Task: estimate the rigid-ion Morse (force field) result for barium zirconate (BaZrO3) (I4/mcm, No. 140) (remark: doubtful).
Answer: volume 14.8 Å³/atom
Experimentally, BaZrO3 (Pm-3m) has a volume of 14.73 Å³/atom (diffraction).

Q: What does DFT-r2SCAN give for Pt8ZnIn5Ga2 (Amm2)?
A: The volume is 16.7 Å³/atom.

Task: estimate the DFT-r2SCAN result for Ti6V6CrCu2 (Fmmm).
Answer: volume 14.3 Å³/atom

Task: estimate the PET-OMat-S (machine-learned potential) result for FeMn5Pt4 (Amm2, No. 38) (remark: doubtful: it relaxed to a cell whose proportions differ from the given one's by over 8%).
Answer: volume 13.7 Å³/atom

Task: estimate the DFT-PBEsol result for CaLaIr4P4 (P4/mmm, No. 123).
Answer: volume 16.5 Å³/atom

Q: What does MACE-MPA-0 (machine-learned potential) give for NbCo5 (Cmmm, No. 65)?
A: The volume is 11.9 Å³/atom.

Q: What does DFT-PBEsol give for Zr8CuNiGa2 (P422, No. 89)?
A: The volume is 18.9 Å³/atom.

Task: estimate the MACE-MPA-0 (machine-learned potential) result for Cs2PdH2 (I4/mmm, No. 139).
Answer: volume 27.7 Å³/atom

Q: What does BEEF-vdW give for InGa5S8 (P2/m, No. 10)?
A: The volume is 20.7 Å³/atom.

Task: estimate the DFT-r2SCAN result for Mg2Pb3GeSn2Se8 (C2/m, No. 12).
Answer: volume 26.0 Å³/atom

Task: estimate the DFT (LDA) result for RbKMg6Cd2P6 (Fmm2).
Answer: volume 22.6 Å³/atom

Q: What does r2SCAN+D3(BJ) give for PbCdBr2I2 (C2/m, No. 12)?
A: The volume is 36.1 Å³/atom.

Q: What does DFT-PBEsol give for RuWNiCuAl4 (Fmm2, No. 42)?
A: The volume is 13.3 Å³/atom.

Task: estimate the DFT-r2SCAN result for CdSnO3 (R-3c).
Answer: volume 12.4 Å³/atom

Task: estimate the rev-vdW-DF2 result for BiScTe3 (R3m, No. 160).
Answer: volume 31.4 Å³/atom

Q: What does DFT-PBEsol give for Mg3ZnAg2F10 (Cm, No. 8)?
A: The volume is 12.6 Å³/atom.

Task: estimate the MACE-MPA-0 (machine-learned potential) result for Ti3MoC4 (R-3m, No. 166).
Answer: volume 10.2 Å³/atom

Q: What does r2SCAN+rVV10 give for BaHfP2 (C2/m)?
A: The volume is 24.3 Å³/atom.

Task: estimate the DFT-PBEsol result for V6NiP (P3, No. 143).
Answer: volume 12.1 Å³/atom

Task: estimate the DFT-PBEsol result for La3Pt3P2 (Cmcm, No. 63).
Answer: volume 21.9 Å³/atom

Task: estimate the r2SCAN+D3(BJ) result for Al2Sn4O11 (P-1, No. 2).
Answer: volume 12.4 Å³/atom

Q: What does PET-MAD-S 1.6 (machine-learned potential) give for InGaBi2 (I-42d, No. 122)?
A: The volume is 35.1 Å³/atom.

Q: What does DFT-HSE06 give for cadmium oxide (CdO) (P6_3/m, No. 176)?
A: The volume is 19.9 Å³/atom.
Measurements on CdO (Fm-3m) find a volume of 12.95 Å³/atom (diffraction).

Q: What does DFT-PBEsol give for Sr2HfSnO6 (I4/m, No. 87)?
A: The volume is 13.3 Å³/atom.